crystal & symmetry & case & observed & method & average volume per atom [A^3/atom] \\
\hline
Ca$_{4}$Pt$_{2}$FeNiN$_{2}$ & I4/mmm, #139 & ε$_{biax}$ = +0.8% in the (001) plane & - & MACE-MPA-0 (machine-learned potential) & 17.8 \\
Cd$_{5}$S$_{2}$SeTe$_{2}$ & R3m, #160 & - & - & Stillinger-Weber (force field) & 28.8 \\
MoWNb$_{2}$S$_{4}$Se$_{4}$ & Pmm2, #25 & - & - & rVV10 & 20.7 \\
Nb$_{3}$B$_{4}$ & Immm, #71 & ε$_{biax}$ = -2.4% in the (100) plane & unstrained Nb3B4 (Immm): volume 10.97 Å³/atom (diffraction) & MACE-MPA-0 (machine-learned potential) & 10.3 \\
In$_{4}$AsSb$_{3}$ & Pmm2, #25 & - & - & GGA-PBEsol & 33.0 \\
Ga5PAs4 & R3m & - & - & HSE06 & 22.4 \\
AuNO$_{3}$ & R-3c, #167 & - & - & GGA-PBEsol & 13.1 \\
BaAl$_{2}$Cd$_{2}$ & I4/mmm, #139 & - & - & rev-vdW-DF2 & 26.3 \\
AlB3As4 & R3m & - & - & GGA-PBEsol & 15.6 \\
BaLi$_{4}$As$_{2}$ & R-3m, #166 & - & - & HSE06 & 20.5 \\
double perovskite LiBa$_{2}$ReO$_{6}$ & Fm-3m, #225 & - & - & vdW-DF-cx & 13.3 \\
Mg$_{2}$SeS & P-4m2, #115 & (3+3) SL & - & GGA-PBEsol & 24.3 \\
Cs2RbKClF3 & Pm & - & - & PBEsol+D3(BJ) & 25.6 \\
In$_{3}$Ga$_{2}$As$_{4}$Sb & R3m, #160 & pressure: 4.5 GPa & - & optPBE-vdW & 26.7 \\
BaCu$_{2}$Se$_{2}$ & P-3m1, #164 & - & BaCu2Se2 (Pnma): volume 21.75 Å³/atom (diffraction) & SevenNet-0 (machine-learned potential) & 23.3 \\
WTi2Al & P42/mmc & - & - & r²SCAN & 15.9 \\
TaAg$_{2}$ & Cmcm, #63 & - & - & GGA-PBEsol & 16.8 \\
BaSrInGaAl$_{2}$ & Imm2, #44 & - & - & HSE06 & 28.5 \\
CdHg$_{3}$Te$_{4}$ & R3m, #160 & pressure: 0.5 GPa & - & Stillinger-Weber (force field) & 33.4 \\
chalcopyrite copper indium disulfide & - & ε$_{biax}$ = -3% in the (001) plane & unstrained CuInS2 (I-42d): volume 21.20 Å³/atom (diffraction) & r²SCAN & 20.7 \\
W2Re2TeSSe6 & Pm & - & - & r²SCAN+rVV10 & 20.9 \\
NaAuICl & R3m & - & - & GGA-PBEsol & 34.2 \\
monoclinic InVO4 & C2/m & - & InVO4 (Cmcm): volume 13.53 Å³/atom (diffraction) & r²SCAN & 13.8 \\
RuCu2Al4 & I4/mmm & - & - & LDA & 14.1 \\